HSEsol predicts that ruthenium monoboride in P6_3/mmc, No. 194 has a theoretical band gap of 0.00 eV.
HSEsol+SOC gives As3BGa4Sb2 in Cm, No. 8 an electron effective mass of 0.22 m_e.
rigid-ion Morse (force field) predicts that O4SiSn in I-4, No. 82 (+4.5% biaxial strain parallel to (001), zero out-of-plane strain) (remark: doubtful) has an energy relative to the unstrained cell of 52.82 meV/atom and a mean in-plane stress, positive in tension of 7.627 GPa.
HSE06 predicts that Cu2NiSc3 in Cmmm, No. 65 (8 GPa) has a volume of 15.6 Å³/atom.
PBEsol predicts that InPd5 in P-62m, No. 189 has a density of states within about 0.2 eV of the Fermi level of 0.814 states/eV per atom, a shear modulus (Hill average) of 54.19 GPa, a Young's modulus (Hill average) of 147.9 GPa, an elastic constant C11 of 266.4 GPa, an elastic constant C12 of 155.1 GPa and an elastic constant C13 of 129.9 GPa.
PBEsol gives B3InSb4 in R3m, No. 160 (10 GPa) a density of states within about 0.2 eV of the Fermi level of 0.271 states/eV per atom.
PBEsol predicts that CdClI3Rb2 in Immm, No. 71 has a shear modulus (Hill average) of 5.02 GPa, a Young's modulus (Hill average) of 13.62 GPa, a Poisson's ratio (Hill average) of 0.356, a longitudinal speed of sound in a polycrystal of 2.322 km/s and a transverse speed of sound in a polycrystal of 1.097 km/s.
LDA gives CuAu-ordered AsGa2Sb a volume of 24.8 Å³/atom.
r2SCAN predicts that Pb3SSeTe3Zn2 in Cm, No. 8 has an electron effective mass of 0.24 m_e.
PBEsol predicts that tetragonal AISe (under biaxial strain of +0.5% in the (110) plane) has a volume of 27.4 Å³/atom. When unstrained AgInSe2 (I-42d) is measured, the volume is 27.27 Å³/atom (diffraction).
SCAN predicts that Ir4La2Nb3Ta in C222, No. 21 has a density of states within about 0.4 eV of the Fermi level of 0.604 states/eV per atom.
PBEsol gives CdF6Tl2Zn in P4/mmm, No. 123 (under biaxial strain of +2.4% in the (001) plane) a volume of 16.0 Å³/atom.
AM05 gives Br2CaH4S2 in C2/m, No. 12 a lowest optical phonon at the zone centre (negative if imaginary) of -220.4 cm⁻¹.
rev-vdW-DF2 predicts that Ge4Ni2TiZr in P4mm, No. 99 (5 GPa) has a volume of 14.9 Å³/atom.
BLYP gives B11 AuTi in P4/nmm, No. 129 a volume of 18.0 Å³/atom. Experimentally, AuTi (Pm-3m) has a volume of 17.23 Å³/atom (diffraction).
r2SCAN+SOC gives Cd3MgPd2 in P6/mmm, No. 191 (at the lattice parameters of MgPd2Zn3) a density of states within about 0.2 eV of the Fermi level of 0.315 states/eV per atom.